First-principles data

Formula; Space group; Case; experiment; Method; Remark; Result
InScZnO₄; R3m; -; -; TPSS; doubtful; harmonic average of the effective mass of holes over crystal directions 1.857 mₑ
Hf2N2S; P-3m1; -; -; SevenNet-0 (machine-learned potential); -; "elastic modulus C44 45.19 GPa; ν (Hill average) 0.361; aggregate compressional wave velocity V_P 4.831 km/s; transverse wave speed c_T in a polycrystalline solid 2.252 km/s; θ_D from elastic constants 310.7 K"
SnGe; Imm2; +2.4% strain applied along the [010] axis; -; DFT (r2SCAN); -; "longest Sn–X distance (X = first-shell neighbor) 2.790 angstrom; mean strain normal to the load axis -0.557 %"
Zn₂HfSnO₆; R3; at a pressure of 4 GPa; -; DFT-PBEsol; -; ε_s 20.4
Cd2AsCl; R3m; -; -; DFT-PBEsol; -; lowest zone-center optical phonon frequency (negative if imaginary) 28.11 cm^-1
AlGaSb2; P3m1; -; -; GW (G0W0 from PBE); -; theoretical minimum direct band gap 0.739 eV
InZnSiN₃; Cc; +2.4% biaxial strain in (001), no Poisson relaxation; -; GW (G0W0 from PBE); -; theoretical energy gap 2.34 eV
rock-salt SnS; Fm-3m; -; volume = 24.39 Å³/atom (diffraction); DFT-PBEsol; -; volume 23.6 A^3/atom
Ge₅C₃; P-43m; +1% strain applied along the [001] axis; -; DFT-PBE; without LO-TO splitting; top zone-centre optical mode 592 cm^-1
L11 PtCu; -; biaxial ε_∥ = -1%, (0001) plane; -; PET-MAD-S 1.6 (machine-learned potential); -; "strain energy 2.993 meV/atom; mean in-plane stress σ_∥ (positive = tensile) -3.611 GPa"
Ba₂TiSnO₆; P4/mmm; under uniaxial strain of +2.4% in the [001] direction, other dimensions fixed; -; DFT-PBEsol; -; theoretical energy gap 2.23 eV
GaPt₇; Fm-3m; -; -; DFT-PBEsol; -; volume 14.9 A^3/atom